{"formula": "In4Se3S", "sg": "#8", "case": "(100) biaxial strain, ε = -1.5%", "xc": "PBE+D3(BJ)", "electron effective mass m* [m0]": 0.10}
{"formula": "ZnFe2HfO6", "sg": "#146", "case": "shear strain of +1.5% between the [0001] and [11-20] directions", "xc": "DFT-PBE", "net spin moment [μB/atom]": 0.00}
{"formula": "Al4PN3", "sg": "#215", "xc": "DFT-PBE", "average volume per atom [Å³ per atom]": 12.9}
{"formula": "monoclinic BaBiO3", "sg": "#12", "case": "(001)-plane biaxial strain: +1.5%, cell clamped out of plane", "xc": "DFT-r2SCAN", "ΔE vs. the undeformed cell [meV/atom]": 5.375, "mean in-plane normal stress in the tension-positive convention [GPa]": 3.710}
{"formula": "Cu2SnS3", "sg": "#9", "case": "(100) biaxial strain, ε = -1.6%", "xc": "DFT-PBEsol", "a-axis length [Å]": 6.658, "cell length b [Å]": 11.23, "unit cell dimension c [Å]": 6.514, "calculated density [g/cm3]": 4.935, "average nearest-neighbor distance [Å]": 2.280, "shortest Sn–neighbor distance in the first coordination shell [Å]": 2.400, "measured": "Cu2SnS3 (Cc): a = 6.65, b = 11.53, c = 6.66 Å (powder, on the paper's own axes); unstrained Cu2SnS3 (monoclinic, Cc): density 4.708 g/cm³ (X-ray density)"}
{"formula": "LuMn6Sn6", "sg": "#191", "case": "constrained to the LuRe6Sn6 lattice", "xc": "DFT-PBEsol", "average nearest-neighbor distance [Å]": 2.791, "mean bond length between the Mn site and its 10 nearest neighbours [Å]": 2.780}
{"formula": "wurtzite CdTe", "sg": "#186", "case": "(0001) biaxial strain, ε = -0.8%", "xc": "SevenNet-l3i5+D3(BJ) (machine-learned potential)", "average volume per atom [Å³ per atom]": 34.5, "measured": "unstrained CdTe (F-43m): volume 34.01 Å³/atom (diffraction)"}
{"formula": "Nb2AsP", "sg": "#8", "xc": "DFT-r2SCAN", "density of electronic states g(E) within roughly 0.4 eV on either side of the Fermi level [states/eV per atom]": 0.253}